DFT results

HSE06, corrected for spin-orbit coupling run on MoO7TeZn2 [P21] finished: computed Eg^dir = 4.87 eV
PBE0 run on olivine lithium iron(II) phosphate finished: computed Eg^dir = 4.98 eV
DFT-HSE06 run on KIn(TeO3)2 [Pnma] finished: computed Eg^dir = 4.27 eV
r2SCAN0 run on rock-salt calcium monotelluride [Fm-3m] finished: computed Eg^dir = 4.50 eV
PBE0 run on Ba3Er2P4S16 [Pbcn] (remark: 4f levels left out) finished: computed Eg^dir = 4.21 eV
r2SCANh run on orthorhombic PdSe2 [Pbca], on the r2SCAN structure finished: computed Eg^dir = 1.47 eV
BLYP run on cubic GeTe [Fm-3m] finished: computed Eg^dir = 0.71 eV
DD-r2SCANH with spin-orbit coupling run on antimonselite (diantimony triselenide), r2SCAN+rVV10 optimized structure finished: computed Eg^dir = 1.31 eV; vs experimental value: smallest direct gap 1.17 eV (orthorhombic, 298 K)
r2SCAN0 run on EuKS4Si [P21] finished: computed Eg^dir = 2.23 eV; vs experimental value: band gap 1.72 eV
G0W0@PBE run on SrZrO3 [Pnma], on the r2SCAN structure finished: computed Eg^dir = 5.75 eV
r2SCANh run on MnPSe3 [R-3], on the r2SCAN+rVV10 structure finished: computed Eg^dir = 2.40 eV; vs experimental value: band gap 2.5 eV
r2SCAN0 run on rubidium chlorate [R3m] finished: computed Eg^dir = 8.16 eV